First-principles data

[B3LYP] Y8V7O28(PO4) (I-4): calculated band gap = 4.73 eV
[r2SCAN+rVV10] Ga2O7Sb2Sr (R32): volume = 16.7 Å³/atom
[r2SCAN] CaPt7(SO4)8 (P-1), (120) surface (remark: may be polar): surface energy = 0.67 J/m2
[r2SCAN] O4SnZr (Cmmm): energy of the cheapest swap of two unlike atoms = 0.22 eV
[r2SCAN] Ga2O6Sr3 (I4/mmm), (001) surface plane: adsorption energy of whole H2O in the try's functional = -0.79 eV
[r2SCAN] Ga2AlAsSe3 (P1), neutral Al vacancy, Al-rich: formation energy = 3.86 eV
[r2SCAN] Pd2CuSn (Pmma): bulk modulus = 154 GPa
[r2SCAN] Pd5Si (C2/m), (011) surface: surface energy = 1.53 J/m2
[r2SCAN+rVV10] ScTe4Zr4 (I4/m): formation energy = -0.95 eV/atom
[r2SCAN] BiGd5Ni2 (I4/mcm): bulk modulus = 53 GPa
[r2SCAN+U+rVV10] lithium nickel oxide (C2/m): calculated band gap = 0.56 eV [lab value: LiNiO2 (R-3m): band gap = 0.4 eV (powder)]
[r2SCAN] AuO3Sb (C2/m): volume = 15.5 Å³/atom